Simulation summary

| Formula | Space group | Case | Theory | Volume [Å³ per atom] | expt. |
|---|---|---|---|---|---|
| C20H14N4 | P-1 | - | r²SCAN+D3(BJ) | 9.6 | volume = 10.10 Å³/atom (150 K, diffraction) |
| Sr2CoO3Cl | P4/nmm | no spin | HISS | 15.0 | Sr2CoO3Cl (P4/nmm): volume = 15.57 Å³/atom (diffraction) |
| Al2CdZr | P4/mmm | - | vdW-DF2 | 19.7 | - |
| ordered MoOI0.5Cl3.5 | P1 | P = 2 GPa | r²SCAN+rVV10 | 21.9 | - |
| KNaZnCdSbAs | P3m1 | - | DFT-r2SCAN | 27.5 | - |
| Hf2Mg2Sc | I4/mmm | - | DFT-PBEsol | 21.6 | - |
| ordered HfS0.5Se0.5Te | Pmm2 | - | DFT-PBEsol | 27.4 | - |
| Cu4MnNiGe2S8 | Amm2 | - | PET-OMat-S (machine-learned potential) | 18.7 | - |
| ClGaS | P3m1 | - | PET-MAD-S 1.6+D3(BJ) (machine-learned potential) | 23.4 | - |
| La2FeTe | R-3m | - | DFT-PBEsol | 28.3 | - |
| Ga5InN6 | P2/m | - | DFT-r2SCAN | 10.0 | - |
| Ge6Se3SnTe4 | R3m | (0001) biaxial strain, ε = -0.75% | r²SCAN+rVV10 | 25.7 | - |
| Ga3Rh4Sc | R-3m | - | r²SCAN+SOC | 14.1 | - |
| CdPb3SnTe5 | R3m | ordered, space group R3m, 21% unlike pairs | DFT-r2SCAN | 32.9 | - |
| Sc2ZnSb4 | P-4m2 | +0.8% biaxial strain in the (001) plane | vdW-DF2 | 27.5 | - |
| BiNbO4 | Cmc21 | - | DFT-r2SCAN | 13.9 | BiNbO4 (P-1): volume = 13.55 Å³/atom (diffraction) |